Calculated properties

- VS2 in Imma: PBE+D3(BJ) calculated band gap 0.0 eV
- Sn3SSe5 in #146, biaxially strained by +1.5% in the (0001) plane: PBE+D3 hole mass (harmonic mean over directions) 0.525 m_e, energy relative to the unstrained cell 4.017 meV/atom, mean in-plane stress, positive in tension 1.537 GPa
- CaNiP2O7 in #2: PBE+U formation energy -2.7 eV/atom
- cubic scandium nitride: LAK (remark: without LO-TO splitting) highest zone-center phonon 315 cm-1 [measured: ScN (Fm-3m): highest zone-centre phonon = 340.7 cm⁻¹ (film, spectroscopic ellipsometry)]
- BaSrMoWO8 in #82: r2SCAN hole mass (harmonic mean over directions) 2.774 m_e
- NaNbS2 in P63/mmc, -2.25% biaxial strain in the (0001) plane, other dimensions held: GW (G0W0@PBE) calculated band gap 1.1 eV
- CsCl-type MgAg, biaxially strained by +3% in the (001) plane: PBE density 5.761 g/cm³, mean distance to the nearest neighbour 2.916 Å, shortest distance from Mg to its first shell of neighbours 2.916 Å, longest distance from Mg to its first shell of neighbours 2.916 Å, strain normal to the (001) plane -3.043 % [measured: unstrained MgAg (beta', Pm-3m): density = 6.05 g/cm³ (single crystal, 250 K)]
- CdSb2 in #11: PET-MAD-S 1.6 (machine-learned potential) lowest optical phonon at the zone centre (negative if imaginary) 47.37 cm⁻¹
- MnSiO4 in #65: PBE (remark: not the ground state) elastic Debye temperature 893.6 K
- Ga3AlN3P in #156, biaxially strained by +1.5% in the (0001) plane: PET-MAD-S 1.6 (machine-learned potential) volume 13 Å³/atom
- TiCoAgAl in #99, biaxially strained by -2.4% in the (001) plane: PBEsol (remark: without LO-TO splitting) highest zone-center phonon 316 cm-1
- niobium disilicide (NbSi2) in #139, in the unit cell of MoSi2: PBEsol density of states within about 0.2 eV of the Fermi level 0.318 states/eV per atom, mean Fermi velocity 6.810 10⁵ m/s